Within r2SCAN, Mo2AlGe3 (C2) is found to have a bulk modulus K of 170 GPa.
Within r2SCAN, monoclinic Cu4Mg2HfTiO8 (C2/c, no. 15) is found to have a formation enthalpy of -2.25 eV atom⁻¹.
Hf2ZrN4 (Fd-3m) was studied in TASK, where its computed energy gap equals 1.66 eV.
Within r2SCAN with the gap of HSE06, with independent particles, LuN (F-43m) is found to have an imaginary part of the film's refractive index at 532 nm of 0.00 and a real part of the film's complex refractive index at 532 nm of 2.52.
Gd2W2O9 (P21/c) was studied in r2SCAN, where its MFP below which phonons contribute 50% of κ_lat at 300 K (r²SCAN, BTE) equals 21.9 nm and its four-phonon scattering rate of heat-carrying phonons normalized to their total rate at 300 K (Boltzmann equation, r2SCAN functional) equals 4.5 %.
monoclinic AgCu2Sc3Se6 (C2/m, no. 12) was studied in HSE06, where its computed minimum direct band gap equals 1.75 eV.
Within r2SCAN, tetragonal SrIr2As2(112) surface (P4/nmm, no. 129) is found to have an E_vac − E_F of 3.87 eV.
Within r2SCAN, K2Ba4Sn7Sb2O24 (P-1) is found to have a V/N of 16.1 Å³ per atom.
Within PBEsol with the coupling to phonons, Mg3B4O (R-3m) is found to have a Sommerfeld coefficient of 5.44 mJ/(mol K²).
Within r2SCAN+rVV10, tetragonal Bi2Sb(102) surface (I4/mmm, no. 139) is found to have an E_vac − E_F of 4.18 eV.
tetragonal Li2CdZnBi2 (P-4m2, no. 115) was studied in Meep, on r2SCAN+rVV10, where its 365 nm extinction ratio as a wire-grid polarizer equals 51.1 dB and its WGP transmittance at 365 nm equals 59 %.
Within r2SCAN, the (10-1) surface of Ag2Hg3Ga2S2Cl6 (P-1) is found to have a VBM depth below vacuum of 6.40 eV.
Within r2SCAN, BaAuO2 (P4/mmm) is found to have a minimum ħω_p over polarizations of 0.34 eV, a plasma frequency anisotropy ω_p,mid/ω_p,max along the principal axes of 1, a total solar absorptance of a smooth, flat surface of 50 %, a T_vis (daylight, 10 nm thick film) of 85 %, a plasmonic figure of merit −ε′/ε″ at 633 nm of 0.00 and a reflectivity at 633 nm of 50 %.
Within PBEsol, with independent particles, hexagonal Sc2Hf3BP3 (P63/mcm, no. 193) (gap: HSE06, wavelength: 365, period: 100, width: 30, height: 150) is found to have a real part of the film's complex refractive index at 365 nm of 2.79 and an imaginary part of the film's refractive index at 365 nm of 2.23.
Within r2SCAN+rVV10, tetragonal MgHf9Ga2Sb4 (I-42m, no. 121) is found to have a V/N of 20.3 Å³ per atom.
Within r2SCAN, monoclinic V3W6Mo2 (C2/m, no. 12) is found to have a bulk modulus K of 279 GPa.
Within r2SCAN, orthorhombic IrPO4 (Imma, no. 74) is found to have an elastic shear modulus of 69 GPa and a Young modulus of 176 GPa.
MgZn3O4 (R3m) (temperature: 300, grain: 20) was studied in Boltzmann equation in PET-MAD, on a structure that the potential relaxed and DFT didn't, where its average lattice thermal conductivity at 300 K for a grain size of 20 nm (BTE, machine-learning potential) equals 9.53 W/m·K.
tetragonal SrY2Te8Se2 (P-4m2, no. 115) was studied in vdW-DF3-opt2, where its ρ_calc equals 6.12 g/cm^3, its formation energy ΔE_cp relative to the most competing phases equals 85 meV/atom and its DOS at E_F equals 0.25 per eV per atom.
Within r2SCAN+U, monoclinic Ca2CoTeO6 (P21/c, no. 14) is found to have a computed energy gap of 2.78 eV.
trigonal trimagnesium diantimonide (Mg3Sb2) (P-3m1, no. 164) was studied in optB86b-vdW, where its V/N equals 26.1 Å³ per atom. Measurements on it find a volume of 26.18 Å³/atom (diffraction).
Within r2SCAN, orthorhombic CsCuGeSe3(011) surface (Fddd, no. 70) is found to have a surface energy σ of 0.07 J/m².
rhombohedral Zr2CoNiGeSb (R3m, no. 160) (gap: G0W0, wavelength: 365, period: 100, width: 30, height: 150) was studied in Meep, on r2SCAN with the gap of G0W0@r2SCAN, where its 365 nm extinction ratio as a wire-grid polarizer equals 48.6 dB and its WGP transmittance at 365 nm equals 59 %.
Within HSE06, PdPtS2 (P42/m) is found to have a total magnetic moment per atom of 0.00 Bohr magnetons per atom.